Computed values

crystal; symmetry; functional; remark; volume [Å³ per atom]; experiment
orthorhombic dinickel silicide; -; vdW-DF2; it relaxed far from the starting structure; 12.3; volume 10.87 Å³/atom (diffraction)
tetragonal CuB2O4 (copper metaborate); I-42d, #122; HSEsol; -; 8.6; volume 8.82 Å³/atom (diffraction)
B2 ScPt; -; RPBE; -; 18.5; volume 17.45 Å³/atom (diffraction)
B33 ZrPd; -; DFT-r2SCAN; -; 19.0; -
perovskite potassium trifluorozincate; -; LAK; -; 13.3; volume 13.29 Å³/atom (diffraction)
Yb2Ti2O7; Fd-3m; DFT (LDA); -; 11.0; volume 11.68 Å³/atom (diffraction)
tetragonal cerium dicarbide; I4/mmm, #139; DFT-PBE; -; 15.0; volume 16.21 Å³/atom (diffraction)
orthorhombic RbSb; P212121, #19; optB88-vdW; -; 42.3; volume 42.17 Å³/atom (diffraction)
tetragonal Na3WO4Cl; P4/nmm, #129; DFT-r2SCAN; -; 16.3; volume 16.83 Å³/atom (293 K, diffraction)
orthorhombic ruthenium sesquisilicide; -; r2SCAN+D3; -; 13.5; volume 13.45 Å³/atom (diffraction)
zinc-blende cuprous bromide; -; rev-vdW-DF2; -; 22.9; volume 23.09 Å³/atom (diffraction)
rhombohedral Ag5IO6 (silver orthoperiodate); R-3c, #167; vdW-DF3-opt2; -; 13.7; volume 13.63 Å³/atom (diffraction)
orthorhombic LaPt; Cmcm, #63; DFT-PBEsol; -; 24.3; -
cubic MgS (magnesium sulphide); F-43m, #216; MS2; -; 22.5; MgS (Fm-3m): volume 17.61 Å³/atom (diffraction)
Zr2InC MAX phase; -; vdW-DF-cx; -; 18.0; -
monoclinic PbCrO4 (lead chromate); P21/c, #14; r2SCAN, at 300 K with vibrations; -; 15.0; volume 14.67 Å³/atom (diffraction)
cubic Ni2TiIn; Fm-3m, #225; LAK; -; 14.7; -
galena (lead sulphide); -; revPBE; -; 27.8; volume 26.15 Å³/atom (diffraction)
monoclinic Li2In2GeSe6; Cc, #9; LAK; -; 27.7; volume 25.68 Å³/atom (296 K, diffraction)
alpha-quartz-type GaAsO4; P3121; PBE0; -; 14.3; volume 13.61 Å³/atom (173 K, diffraction)
orthorhombic CsNbB2O6; Pmn21, #31; DFT-HSE06; -; 14.9; volume 14.58 Å³/atom (diffraction)
monoclinic GaCl3 (gallium(III) chloride); C2/m, #12; revPBE+D3; -; 29.3; volume 29.31 Å³/atom (diffraction)
MoSi2-type Hf2Cu; I4/mmm; AM05; -; 18.0; volume 18.64 Å³/atom (diffraction)
trigonal Zn3In2S6; P3m1, #156; revTPSS; -; 21.7; volume 22.29 Å³/atom (diffraction)
CaCu5-type lanthanum pentanickel; -; r2SCAN+D3; -; 13.8; volume 14.42 Å³/atom (diffraction)
matlockite-type barium fluoride chloride; P4/nmm, #129; LAK; -; 23.8; volume 23.25 Å³/atom (diffraction)
CeSn3; Pm-3m; vdW-DF3-opt2; -; 25.8; volume 26.14 Å³/atom (diffraction)
cubic germanium monotelluride; Fm-3m, #225; RPBE; -; 28.0; volume 27.16 Å³/atom (diffraction)
orthorhombic LiClO4 (lithium perchlorate); Pnma, #62; B3LYP; -; 12.5; volume 12.05 Å³/atom (diffraction)
orthorhombic Ni3(BO3)2 (nickel orthoborate); Pnnm, #58; revPBE; -; 9.6; volume 9.07 Å³/atom (diffraction)
L12 ThRh3; -; optB88-vdW; -; 17.7; volume 18.17 Å³/atom (diffraction)
CaCuP2O7; P21/c; HSE06+D3; -; 11.5; volume 11.77 Å³/atom (diffraction)